Computed values

ClLiO$_{2}$ (P4$_{2}$/ncm), sheet, 1-layer; GW (G₀W₀@PBEsol) (remark: doubtful); theoretical band gap 7.34 eV
Mo$_{3}$NbSe$_{4}$Te$_{4}$ (P3m1), $\mathrm{In_{Mo}}$ (next to 6 Se), on 1 of 9 sublattice sites; vdW-DF-cx (remark: doubtful: it includes the strain energy of another functional's geometry); substitution energy 2.65 eV
Cu$_{4}$O$_{7}$PSc$_{4}$ (P$\bar{6}$m2), middle pair; DFT (PBEsol) (remark: doubtful: the moment doesn't fit the electron count, so bands are partly filled on this k-mesh); net spin moment of the cell 0.667 μB; largest spin moment on one atom 0.090 μB
TiNbMoS6, sheet; DFT (PBEsol) (remark: doubtful: the average over energy may be far from the value at the Fermi level itself, and can even change the other way); density of states within about 0.4 eV of the Fermi level 0.631 states/eV per atom
Co$_{2}$Fe$_{3}$Rh (P4/mmm), $\mathrm{Fe_{Co}}^{×}$, 24-atom simulation cell, with respect to the elemental phases; DFT (PBEsol); defect formation energy -0.05 eV
A15 niobium-germanium, $\mathrm{Mg_{Nb}}$, doped with 8.33% magnesium; mBEEF; density of states within about 0.4 eV of the Fermi level 0.799 states/eV per atom
orange mercuric iodide (I4$_{1}$/amd), sheet, 1-layer; HSE06+D3; cleavage energy 0.16 J/m2
CuGaIrZn(100) (I$\bar{4}$m2), slab thickness = 7.6 Å; r2SCAN+SOC; surface energy 1.59 J/m2
ZrS, (100) film, about 9 Å thick, with Se for the outermost S; HSE06 hybrid DFT; density of states within about 0.2 eV of the Fermi level 0.528 states/eV per atom
K$_{3}$SeTaTe$_{3}$ (R3m), $\mathrm{Bi_{Te}}$, on 1 of 12 sublattice sites; DFT-LDA (remark: doubtful: the moment doesn't fit the electron count, so bands are partly filled on this k-mesh); net spin moment of the cell 0.875 μB; largest spin moment on one atom 0.483 μB
CuGa$_{4}$Y$_{5}$ (P4/mmm); SG4; theoretical band gap 0.00 eV
As$_{2}$Au$_{3}$KNa$_{2}$ (R$\bar{3}$m), $\mathrm{V_{As}}^{×}$, 32-atom simulation cell, with respect to the elemental phases; PET-OMat-S (machine-learned potential); defect formation energy 1.51 eV
Ag$_{5}$Se$_{4}$ (I4/m), $\mathrm{Sb_{Ag}}$ (6-fold site), on 1 of 15 sublattice sites; DFT (PBEsol); density of states within about 0.4 eV of the Fermi level 0.403 states/eV per atom
Al$_{2}$SSi(110) (I$\bar{4}$2d), slab thickness = 3.9 Å; SCAN+rVV10 (remark: doubtful: it includes the strain energy of another functional's geometry); surface energy 0.73 J/m2
α-gallium(III) oxide (R$\bar{3}$c), $\mathrm{Au_{Ga}}$, on 1 of 16 sublattice sites; r2SCAN meta-GGA; substitution energy 6.94 eV
HfNiP (Pnma), neutral Ni vacancy, 24-atom cell, from the pure elements; r2SCAN+rVV10; defect formation energy 0.96 eV
AlCoFeNi (F$\bar{4}$3m), $\mathrm{Co_{Al}}^{×}$, 32-atom supercell; DFT (PBEsol); density of states within about 0.4 eV of the Fermi level 0.959 states/eV per atom; spin polarisation near the Fermi level -59.58 %; largest spin moment on one atom 2.745 μB
MgO$_{8}$Ta$_{2}$Ti (C2), $\mathrm{V_{Ta}}^{×}$ (6-fold site), 24-atom supercell; r2SCAN+D3(BJ); theoretical widest gap near the Fermi level 2.365 eV; theoretical gap between filled and empty levels 0.022 eV
Mg$_{5}$Zr$_{4}$ (I4/mmm); rMS-RPBEl (remark: doubtful: it includes the strain energy of another functional's geometry); energy of formation 0.02 eV/atom
Ni$_{4}$Pt$_{3}$(11$\bar{2}$0) (R3m), slab thickness = 4.0 Å; DFT (PBEsol); work function 5.00 eV
CuPt (Pmc2$_{1}$); HSE12; density of states within about 0.4 eV of the Fermi level 0.391 states/eV per atom
Cd$_{4}$FeOSe$_{4}$(100) (I$\bar{4}$), slab thickness = 9.1 Å; r2SCAN+rVV10; work function 5.05 eV
orthorhombic perovskite CaO$_{3}$V, $\mathrm{Bi_{Ca}}$, on 1 of 8 sublattice sites; HSE06 hybrid DFT (remark: doubtful: the cells may be in different spin or electronic states, so their differences needn't come from the stated change); net spin moment of the cell 9 μB
Ru$_{2}$Si(010) (Pnma), slab thickness = 8.0 Å; DFT (PBEsol); surface energy 2.56 J/m2
Co$_{5}$Ni(10$\bar{1}$0) (P$\bar{6}$2m), slab thickness = 3.7 Å; r2SCAN+rVV10; density of states within about 0.2 eV of the Fermi level 0.743 states/eV per atom; spin polarisation near the Fermi level -65.65 %; largest spin moment on one atom 2.131 μB
η-AuSn$_{4}$(010) (Ccce), slab thickness = 11.7 Å; HSE06 hybrid DFT (remark: doubtful); density of states within about 0.2 eV of the Fermi level 0.416 states/eV per atom
AsFe$_{2}$Ni(100) (I4/mmm), slab thickness = 7.0 Å; TM; net moment 1.46 μB/atom
SbTeBr (P3m1), sheet, 2 layers; N12 (remark: doubtful); electron affinity 5.59 eV
La2AuCu, (110) film, about 8 Å thick (on the ordered crystal's own axes), with Hg for the outermost Au; mBEEF; theoretical band gap 0.00 eV
As$_{4}$Ga$_{2}$MgSi(100) (I$\bar{4}$2m), slab thickness = 11.5 Å; r2SCAN meta-GGA; surface energy 1.29 J/m2
NiPdSn$_{4}$(101) (P4/mmm), slab thickness = 14.6 Å; HISS; density of states within about 0.2 eV of the Fermi level 0.331 states/eV per atom
antiperovskite Ca3SnO (Pm-3m); AM05; volume 22.0 Å³/atom; vs experimental value: volume = 22.59 Å³/atom (diffraction)